AuCuLa$_2$ (space group R-3m), lattice fixed to that of La$_2$PtAu
functional: WC
electronic density of states near the Fermi level (within about 0.2 eV): 1.685 states/eV per atom
Fermi velocity averaged over the Fermi surface: 2.046 10⁵ m/s

calcite (CaCO$_3$), +2.25% (10-10) biaxial strain, out-of-plane dimension fixed
functional: G0W0+BSE
E$_B$ of the lowest-lying direct exciton: 3.127 eV
excitation energy of the lowest-lying bright excitonic state: 7.084 eV
BSE refractive index at 589 nm: 1.639
measured: unstrained CaCO3 (chalk, R-3c): refractive index = 1.58 (powder, average index)

K3NaS4Ti (space group No. 215)
functional: r2SCAN
remark: doubtful
hole effective mass (harmonic mean over directions): 5.381 m_e

CdCaPH (space group P6$_3$mc)
functional: PBEsol
hole effective mass (harmonic mean over directions): 0.556 m_e
G$_{VRH}$: 37.59 GPa
Young's modulus (Voigt–Reuss–Hill average): 92.24 GPa
C$_{11}$: 115.9 GPa
C$_{12}$: 36.85 GPa

ordered Ga$_{0.75}$Al$_{0.25}$As (space group Pm)
functional: PBEsol
volume: 22.7 Å³/atom

Zn$_5$MgTe$_6$ (space group P3m1)
functional: PBEsol
remark: doubtful
direction-averaged optical dielectric constant: 8.227
κ$_l$,avg (300 K): 10.19 W/mK
κ$_{lat}$ ⊥ c at 300 K: 11.17 W/mK
c-axis phonon thermal conductivity κ$_{ph}$ at T = 300 K: 8.238 W/mK
κ$_l$,avg (300 K, no isotope scattering): 10.51 W/mK
polarization-averaged long-wavelength refractive index: 2.868

Tl$_3$Y$_2$AcTe$_6$ (space group C2/m)
functional: HSE06
average distance from Ac to its 6 nearest neighbors: 3.302 Å
average distance from Y to its 6 nearest neighbors: 3.115 Å

BeAg2GeTe3Se (space group P1)
functional: HSE06
calculated direct band gap: 1.324 eV
hole effective mass (harmonic mean over directions): 0.246 m_e

Mg3HgS4 (space group P-43m), +2% biaxial strain in the (110) plane
functional: PBEsol+D4
remark: without LO-TO splitting
top zone-centre optical mode: 342 cm^-1

HgRbLiTe (space group F-43m)
functional: TASK
strong-absorption onset (α = 10 μm⁻¹): 3.340 eV
R at 589 nm: 18.08 %
589 nm refractive index: 2.480
k at 589 nm: 0.000
193 nm refractive index: 1.411
k at 193 nm: 0.059

Zr$_2$CSn (space group R-3m)
functional: r2SCAN+SOC
E$_{form}$: -0.86 eV/atom

AuNa$_4$HCl$_2$ (space group P2/m)
functional: r2SCAN
remark: without LO-TO splitting
top zone-centre optical mode: 485 cm^-1

GaS (space group R-3m), -0.5% uniaxial strain along [0001]
functional: r2SCAN+rVV10
volume: 21.6 Å³/atom
measured: unstrained GaS (P63/mmc): volume = 21.57 Å³/atom (diffraction)

NbAlPbSrO$_6$ (space group F-43m)
functional: HSE06
remark: doubtful: the cell and its end members may not have kept one structure
excess enthalpy over a mechanical mixture of Fm-3m Sr$_2$AlNbO$_6$ and Fm-3m Pb$_2$AlNbO$_6$: -0.470 meV per atom

NiCuMoTi$_3$ (space group I4/mmm), +2% (110) biaxial strain, out-of-plane dimension fixed
functional: r2SCAN+rVV10
calculated band gap: 0.00 eV

CoFeTa$_4$ (space group I422), [110]–[001] shear strain: +4.5%
functional: TM
electronic density of states near the Fermi level (within about 0.2 eV): 0.978 states/eV per atom
E(ε) − E(0): 6.909 meV per atom
shearing stress: 3.259 GPa